formula; space group; system; theory; remark; result; experiment
HgInNaSr; P4/nmm, tetragonal; -; PW91; -; calculated band gap 0.0 eV; -
Pd4GeSi3; Pm, monoclinic; -; PET-OMat-S (machine-learned potential); -; bulk modulus B 137 GPa; -
SrPb2Si2; P-3m1; -; PW91; -; D(E) averaged from about 0.2 eV below to about 0.2 eV above E_F 0.270 states/eV per atom; -
CaGe2; P-3m1; -; r²SCAN; -; ΔH_f -0.5 eV per atom; -
Li7TaO6; R3; +1.5% uniaxial strain along [1-100]; GGA-PBE; doubtful; electron band mass 2.55 mₑ; -
AlInCdO4; R3m, rhombohedral; +0.75% biaxial strain in the (0001) plane; GGA-PBEsol; -; "cell length a 3.346 Å; unit cell dimension c 26.82 Å; calculated density 6.097 g/cm³; average nearest-neighbor distance ⟨d_NN⟩ 1.999 Å; minimum first-shell distance around In 2.179 Å; longest In–neighbour distance in the first coordination sphere 2.218 Å"; -
CdO; Fm-3m; at 4 GPa; SCAN; -; average volume per atom 13 A^3/atom; CdO (Fm-3m) at ambient pressure: volume 12.95 Å³/atom (diffraction)
HgZnS2; R-3m, rhombohedral; -; GGA-PBE; -; "D(E) averaged from about 0.2 eV below to about 0.2 eV above E_F 0.283 states/eV per atom; average band velocity magnitude at E_F 4.267 10⁵ m/s"; -
Nb5N6; P63/mcm; +3.6% uniaxial strain along [11-20]; GGA-PBEsol; -; "unit cell dimension c 10.23 Å; calculated density 7.471 g/cm³; average nearest-neighbor distance ⟨d_NN⟩ 2.133 Å; minimum first-shell distance around Nb 2.115 Å; longest Nb–neighbour distance in the first coordination sphere 2.209 Å; average strain perpendicular to the loading direction -0.859 %"; unstrained Nb5N6 (P63/mcm): a = 5.193, c = 10.38 Å (diffraction)
AlSc7N8; C2/m, monoclinic; -; GGA-PBEsol; without LO-TO splitting; highest-frequency Γ mode without LO–TO splitting 670 1/cm; -
NiPdPtFe; Pmmm, orthorhombic; -2.4% biaxial strain in the (010) plane; WC; -; "D(E) averaged from about 0.2 eV below to about 0.2 eV above E_F 0.896 states/eV per atom; average band velocity magnitude at E_F 3.102 10⁵ m/s; spin polarization near the Fermi level -53.66 %; highest spin moment of any atom 3.188 Bohr magnetons"; -
α-Sn; Fd-3m; -; r²SCAN; -; average volume per atom 35 A^3/atom; volume 34.19 Å³/atom (diffraction)
Ga2InSc2La2N7; Imm2, orthorhombic; on the lattice of Y2Sc2InGa2N7; HSE; -; calculated minimum direct band gap 1.276 eV; -
BiPb2TaO6; C2/m; -; r²SCAN; -; average Bi-site bond length (6 nearest neighbors) 2.363 Å; -
α-tin monoxide; -; started as Cmce; optB86b-vdW; -; E − E(P4/nmm) 0.00 meV per atom; -
CuInW2O8; C2/c; -2.4% biaxial strain in the (100) plane; GGA-PBEsol; -; average volume per atom 11 A^3/atom; unstrained CuInW2O8 (C2/c): volume 11.68 Å³/atom (diffraction)